DFT results

ZnSiO₃ (001) [C2/m], 11.0-Å-thick slab by DFT-PBEsol => ⟨dNN⟩ 1.770 Å, slab thickness between the outermost nuclei 9.736 Å, minimum nearest-neighbour distance 1.681 Å
Li₃Cl₂Br [P3m1], Se(Br) (site 1 of 2), 25% Se doping by DFT-PBEsol (remark: doubtful: the moment doesn't fit the electron count, so bands are partly filled on this k-mesh) => net spin magnetic moment per cell 0.556 μ_B, maximum atom-resolved spin moment 0.549 μ_B
ordered Sn₀.₂₅Ge₀.₇₅ (112̄0) [R3m], film thickness: 8.3 Å, termination: H by PET-OMAD-S (machine-learned potential) => surface formation energy with respect to the bulk and H₂ molecules 0.327 J/m^2
TaW (110) [Pm3̄m], 13.8-Å-thick slab by DFT-PBE => ⟨dNN⟩ 2.772 Å, slab thickness between the outermost nuclei 11.38 Å, minimum nearest-neighbour distance 2.752 Å
ordered W₀.₅Mo₀.₅Te₂ [Pmn2₁], freestanding sheet, 1 layer thick by r2SCAN+rVV10 => work function 4.67 eV
ordered HfSnS₁.₅Te₂Se₀.₅ [Pm] by revPBE (remark: doubtful: it includes the strain energy of another functional's geometry) => formation energy referenced to the Pm phases of Hf₂Sn₂S₃Se₅ and Hf₂Sn₂S₃Te₅ -10.13 meV/atom
wurtzite-derived ZnSiN₂ (100), 7.9-Å-thick slab by DFT-PBEsol => surface formation energy 2.05 J/m^2
SnBiSbS₄ [R3m] by DFT (LDA) => ΔHf -0.43 eV per atom
SrHfP₂ [R3̄m], Y(Sr), 1 in every 7 substituted by MACE-MPA-0 (machine-learned potential) => substitutional energy -0.73 eV
ordered Hg₀.₁₂₅Zn₀.₈₇₅S₀.₇₅Se₀.₂₅ [Cm], neutral V(S) (site 6 of 6), 32 atoms per supercell, pure elements as reference by DFT-PBEsol (remark: doubtful: it includes the strain energy of another functional's geometry) => E_f 3.76 eV
SnSi₂O₆ (001) [C2/c], 10.2-Å-thick slab by rigid-ion Morse (force field) => surface formation energy 2.21 J/m^2
wurtzite ZnO [P63mc], (10-10) surface, 11.4 Å film by DFT (LDA) => valence band maximum below the vacuum level 6.10 eV [measured: ionisation energy 7.82 eV ((10-10) face)]
ordered Mg₀.₅Zn₀.₅I₂ [P2/m], freestanding sheet, 1 layer thick by DFT (LDA) => E_vac − E_CBM 4.50 eV
HfTaC₂ (101̄0) [R3̄m], 3.7-Å-thick slab by DFT-PBEsol => surface formation energy 3.28 J/m^2
Tl₂Ti₂AsPSe₁₀ [Cm], freestanding sheet, 2-layer stack by DFT-HSE06 => calculated direct gap Eg,dir 1.681 eV
CoNi₂Si₆ (100) [I4/mmm], 3.8-Å-thick slab by DFT-PBE => surface formation energy 1.40 J/m^2
LiNbO3-type LiTaO₃ (112̄0), 5.2-Å-thick slab by DFT-PBE => ⟨dNN⟩ 1.874 Å, slab thickness between the outermost nuclei 4.896 Å, minimum nearest-neighbour distance 1.818 Å
Pb3Sn2GeP6 [P31m] by PBE+D3 => calculated bandgap energy 0.57 eV
NaAgH₂F₄ (010) [C2/m], 3.5-Å-thick slab by DFT-PBEsol => E_vac − E_CBM 2.97 eV
MnCoP (010) [Pnma], 6.9-Å-thick slab by DFT-PBE => net spin moment 1.00 μB per atom
IrCu (112̄0) [R3̄m], 4.0-Å-thick slab by PET-OMAD-S (machine-learned potential) => surface formation energy 2.71 J/m^2
hcp La by vdW-DF-C09 => calculated bandgap energy 0.00 eV [measured: La (fcc, Fm-3m): band gap 0 eV (a metal, no gap)]
ordered In₀.₇₅Ga₀.₂₅Te₀.₅Se₀.₂₅S₀.₂₅ [Cm] by r2SCAN+D3(BJ) => average nearest-neighbor distance around In (CN = 4) 2.688 Å, average nearest-neighbor distance around Ga (CN = 4) 2.649 Å
ordered Zr₀.₅Ti₀.₅S₂ [P2₁2₁2] by SevenNet-l3i5 (machine-learned potential) => bulk modulus K 74 GPa